DFT results

Calculations on TaTiCo6 (No. 25) (-2% biaxial strain in the (001) plane) with DFT (PBEsol) yield a cell volume per atom of 11.3 Å3/atom.

Calculations on VMo2S4 (No. 12) with SCAN (remark: doubtful: it includes the strain energy of another functional's geometry) yield a heat of formation of -0.94 eV/atom.

With hybrid DFT (HSE06), we obtain for Ti3GeO (Pm-3m) (remark: doubtful) a polycrystalline shear modulus in the Voigt-Reuss-Hill approximation of 97.70 GPa, a Young's modulus E in the Hill approximation of 237.6 GPa, an elastic stiffness coefficient c11 of 300.2 GPa, an elastic stiffness coefficient c12 of 59.17 GPa, an elastic stiffness coefficient c44 of 84.89 GPa and a Voigt-Reuss-Hill Poisson ratio ν_VRH of 0.216.

Calculations on VCrPt6 (No. 123) (+0.75% biaxial strain in the (001) plane) with MACE-MPA-0 (machine-learned potential) yield a cell volume per atom of 15.2 Å3/atom.

With DFT (r2SCAN), we obtain for a two-dimensional (2D) nanosheet of lanthanum(III) iodide a hole effective mass m_h* harmonically averaged over directions of 0.481 m_0.

With rVV10, we obtain for CH3Cl (P21/c) (at 4 GPa) a mass density of 1.763 g/cm³, a mean NN distance of 1.232 Å, a d_min(Cl–first shell) of 1.800 Å, a longest Cl bond length in the first coordination shell of 1.800 Å and a volume change of -21.45 %.

With DFT (r2SCAN), we obtain for ScFeO3 (No. 167) a heat of formation of -2.56 eV/atom.

With HSEsol, we obtain for C8H9NSe (No. 2) (+1.5% biaxial strain in the (001) plane) a calculated bandgap of 2.82 eV.

With DFT (LDA), we obtain for PdSnBiSb (Pm) (remark: doubtful: it includes the strain energy of another functional's geometry) a heat of formation of 0.12 eV/atom.

With DFT (PBEsol), we obtain for Co2Pt (No. 63) a magnetic moment of 1.28 Bohr magnetons per atom.

With MACE-MPA-0 (machine-learned potential), we obtain for In3Se2S (No. 71) a polycrystalline shear modulus in the Voigt-Reuss-Hill approximation of 15.69 GPa, a Young's modulus E in the Hill approximation of 39.03 GPa, a Voigt-Reuss-Hill Poisson ratio ν_VRH of 0.244, a longitudinal sound velocity v_l (polycrystalline) of 2.817 km s⁻¹, a polycrystalline transverse sound velocity of 1.639 km s⁻¹ and a Debye temperature from elastic constants of 184.3 K.

With DFT (PBEsol), we obtain for full-Heusler MnPd2Sn a DOS within ~0.2 eV of E_F of 0.463 states/eV per atom, an average Fermi velocity of 6.410 10⁵ m/s, a spin polarization ratio near the Fermi energy of -19.00 %, a maximum atom-resolved spin moment of 3.839 μ_B, a magnetocrystalline anisotropy energy (positive for an easy axis) of 0.000 meV atom⁻¹ and a uniaxial magnetocrystalline anisotropy constant K_u (positive for easy axis) of 0.000 MJ/m³. Experiment gives it an ordered moment of 4.23 μB (for Mn, magnetic and neutron diffraction study).

With DFT (r2SCAN), we obtain for Tl3Bi (No. 194) a cell volume per atom of 34.6 Å3/atom.

Calculations on BaBiCuTe3 (No. 63) with DFT (r2SCAN) yield a mass density of 6.784 g/cm³, a mean NN distance of 2.894 Å, an a of 4.523 Å, a lattice constant b of 14.72 Å, a lattice parameter c of 11.66 Å and an average distance from the Bi site to its 6 nearest neighbors of 3.119 Å.

Calculations on TiTa2CrN4 (No. 160) with DFT (LDA) yield a DOS within ~0.2 eV of E_F of 0.453 states/eV per atom, a spin polarization ratio near the Fermi energy of 2.01 % and a maximum atom-resolved spin moment of 1.972 μ_B.

With r2SCAN+D3(BJ), we obtain for C3H9ClSi (No. 11) (+3% biaxial strain in the (100) plane, other dimensions held) an elastic strain energy of 0.876 meV atom⁻¹ and an average of the two in-plane principal stresses (tension taken as positive) of 0.372 GPa.